[r²SCAN] Al2GeO5 (Cmcm): bulk modulus = 217 GPa
[r2SCAN+U] CuBe2CoO4 (P63/mmc): bulk modulus = 212 GPa
[r²SCAN] LiLuF4 (Pnma): bulk modulus = 44 GPa [experiment: LiLuF4 (scheelite, I41/a): bulk modulus = 85 GPa (298 K, Birch-Murnaghan fit, synchrotron powder XRD)]
[r2SCAN+U] TiPt2O6 (C2/m): bulk modulus = 183 GPa
[r2SCAN+rVV10] AlBeAsPo (R3m): bulk modulus = 63 GPa
[GGA-PBEsol] TaSi2 (I4/mmm): bulk modulus = 194 GPa [experiment: TaSi2 (P6422): bulk modulus = 192.5 GPa (295 K, resonant ultrasound spectroscopy)]
[r²SCAN] HfGeO4 (Cmmm): bulk modulus = 238 GPa [experiment: HfGeO4 (I41/a): bulk modulus = 242 GPa]
[r²SCAN] WSi2 (Fddd): bulk modulus = 236 GPa [experiment: WSi2 (I4/mmm): bulk modulus = 222 GPa]
[r²SCAN] KWMo2Te3 (P21/m): bulk modulus = 31 GPa
[r²SCAN] Ga8CuSc2 (P4/mmm): bulk modulus = 85 GPa
[r2SCAN+rVV10] InSbS (Pnma): bulk modulus = 20 GPa
[r²SCAN] Fe2Ca3O7 (P2_1): bulk modulus = 144 GPa
[r²SCAN] IrCaSi3 (I4mm): bulk modulus = 119 GPa
[r²SCAN] Al3Ga3SrBa3O12Te (R3): bulk modulus = 80 GPa
[r2SCAN+D4] TaSiTe (P4/nmm): bulk modulus = 54 GPa
[r2SCAN+rVV10] MgBiY4Se4 (I4/m): bulk modulus = 72 GPa
[r²SCAN] Mg3Sb2 (P2/m): bulk modulus = 40 GPa [experiment: Mg3Sb2 (trigonal CaAl2Si2-type, P-3m1): bulk modulus = 38 GPa (300 K, equation of state fit to powder XRD)]
[r2SCAN+U] Bi2Ti2O7 (Ima2): bulk modulus = 121 GPa
[r²SCAN] Zr2Si (I4/mcm): bulk modulus = 132 GPa
[r²SCAN] Fe5Co5Al6Si4 (P4/m): bulk modulus = 216 GPa
[r²SCAN] PmCu2BS4 (Ama2): bulk modulus = 93 GPa
[r²SCAN] SnMg4As2Se3 (I-4m2): bulk modulus = 51 GPa
[r²SCAN] MgZnO2 (I41/amd): bulk modulus = 179 GPa
[r2SCAN+rVV10] CuCa2 (Pnma): bulk modulus = 26 GPa